Computed values

According to r2SCAN, YLuTi2O7 in C2, no. 5 has an average volume per atom of 15 Å3/atom.
At the PBEsol level, BeZnGe2N4 in I-42m (remark: doubtful: it relaxed to a cell whose proportions differ from the given one's by over 8%) shows an average volume per atom of 10 Å3/atom.
At the PBEsol level, Ti2FePt in P4/mmm, no. 123 shows a formation enthalpy of -0.7 eV/atom.
According to MACE-MPA-0 (machine-learned potential), Hf2ZrNi4Si4 in Immm, no. 71 (ε_[001] = +2%, uniaxial) has a ΔE vs. the undeformed cell of 5.343 meV/atom and a stress along the uniaxial loading direction (positive for tension) of 5.916 GPa.
At the HSE12 level, Lu2C2N4O in C2/c, no. 15 ((001) in-plane biaxial strain of -1.5%, no out-of-plane cell relaxation) shows a computed smallest direct gap of 5.536 eV.
At the HSE06 level, Ca3WO6 in P21/c (+2.4% uniaxial strain along [100], other dimensions held) shows a computed bandgap energy of 4.6 eV. Measurements on unstrained Ca3WO6 (P21/c) find a band gap of 3.6 eV (powder, diffuse reflectance).
At the mBEEF level, Ru3NiAl4 in Cmmm, no. 65 shows a computed bandgap energy of 0.0 eV.
At the rev-vdW-DF2 level, VSeS in Pm, no. 6 (↑↓↑↓ spin stacking of (010) planes) shows a density ρ of 4.978 g/cc and a nearest-neighbor distance averaged over all atoms of 2.377 Å.
According to rVV10, Rb2Sc2Bi2S in I4/mmm, no. 139 has a wavenumber of the lowest-lying optical phonon at the Brillouin zone centre (negative if imaginary) of 49.15 cm-1.
At the DD-PBE0 level, Na2AlH5 in P4/mmm, no. 123 ((110)-plane biaxial strain: +1.2%) shows a computed bandgap energy of 4.3 eV.
According to r2SCAN, Sn5S2SeTe2 in I4mm (remark: doubtful) has a photon energy at which the absorption coefficient reaches 10 μm⁻¹ of 0.557 eV.
At the PBEsol level, YTaGe in P4/nmm, no. 129 shows a wavenumber of the lowest-lying optical phonon at the Brillouin zone centre (negative if imaginary) of 112.5 cm-1.
According to PBEsol, cobalt monogermanide (CoGe) in F-43m, no. 216 has an average DOS within approximately ±0.2 eV of the Fermi level of 0.635 states/eV per atom, a mean Fermi velocity ⟨vF⟩ of 4.955 10⁵ m/s and a relative energy vs. the C2/m polymorph of 817.3 meV/atom.
At the HSE06 level, Pt4Fe4Ga in I4/mmm, no. 139 shows a net spin moment of 1.6 μB/atom.
According to r2SCAN, Fe5Ni6Al in Immm has a formation enthalpy of -0.2 eV/atom.
According to EAM (force field), Co2PtNi in Amm2 (-1.5% biaxial strain in the (100) plane) has an average volume per atom of 11 Å3/atom.